Computed values

We ran PET-OMat-S (machine-learned potential) on Nb4Mn3Fe (space group Pmmm) (biaxially strained by +1.6% in the (010) plane) and found that its strain energy is 6.333 meV per atom and its average of the two in-plane principal stresses (tension taken as positive) is 4.310 GPa.
We ran PBEsol on ZnB2O4 (space group I4/m) and found that its directionally averaged hole effective mass (harmonic mean) is 2.152 m₀, its G_VRH is 49.26 GPa, its Hill-averaged Young's modulus is 115.8 GPa, its elastic stiffness coefficient c11 is 100.1 GPa and its elastic stiffness coefficient c12 is 8.03 GPa.
When Hf4CdGaN2 (space group P-6m2) is calculated with optB88-vdW, the atomic volume is 16.1 Å^3/atom.
We ran PET-MAD-S 1.6 (machine-learned potential) on Ca3In4Al2 (space group C2/m) and found that its G_VRH is 30.12 GPa, its Hill-averaged Young's modulus is 72.17 GPa, its ν_VRH is 0.198, its polycrystalline P-wave velocity is 4.169 km s⁻¹, its speed of sound (shear waves, polycrystal) is 2.558 km s⁻¹ and its Debye temperature (elastic) is 286.0 K.
We ran r2SCAN on Ba2Pd6GaAs (space group R-3m) (under uniaxial strain of -1% in the [0001] direction) (remark: doubtful: the average over energy may be far from the value at the Fermi level itself, and can even change the other way) and found that its D(E) averaged from about 0.2 eV below to about 0.2 eV above EF is 0.283 states/eV per atom.
When ScTi3Bi2P2 (space group P3m1) (P3m1 ordering, 26% unlike pairs) is calculated with r2SCAN+SOC (remark: doubtful: a label or description may not fit the structure that was computed), the enthalpy of formation is -0.93 eV per atom.
We ran PBEsol on PdNi2InSb (space group P3m1) and found that its enthalpy of formation is -0.27 eV per atom.
We ran PBEsol on Ir2AgZn5 (space group I4/mmm) and found that its atomic volume is 13.8 Å^3/atom.
We ran PBEsol on CuAg3Zn2Si2S8 (space group P1) and found that its atomic volume is 19.5 Å^3/atom.
We ran PET-OMat-S+D3(BJ) (machine-learned potential) on C26H34N4 (space group P-1) (pressure: 3 GPa) and found that its atomic volume is 6.9 Å^3/atom. In the lab, C26H34N4 (P-1) at ambient pressure shows a volume of 8.30 Å³/atom (173 K, diffraction).
When LaCuCdAs2 (space group P3m1) is calculated with PBEsol, the atomic volume is 22.3 Å^3/atom.
We ran r2SCAN+D4 on Xe (space group Fm-3m) and found that its calculated electronic band gap is 6.94 eV. When Xe (fcc, Fm-3m) is measured, the band gap is 9.3 eV.
When SnGe3Se2Te2 (space group R3m) (-2.25% uniaxial strain along [1-100]) is calculated with r2SCAN+rVV10 (remark: doubtful: the gap is so narrow that the bands may be inverted), the effective mass of electrons is 0.24 m₀.
When Li6WO6 (space group R-3) is calculated with HSE06, the atomic volume is 9.5 Å^3/atom.
We ran MACE-MPA-0 (machine-learned potential) on Cs2ScRuO6 (space group Fm-3m) and found that its G_VRH is 55.39 GPa, its Hill-averaged Young's modulus is 143.2 GPa, its elastic stiffness coefficient c11 is 174.1 GPa, its elastic stiffness coefficient c12 is 86.06 GPa, its elastic stiffness coefficient c44 is 64.56 GPa and its ν_VRH is 0.293.
We ran PET-MAD-S 1.6 (machine-learned potential) on HgZn3Se4 (space group I-42m) and found that its atomic volume is 24.3 Å^3/atom.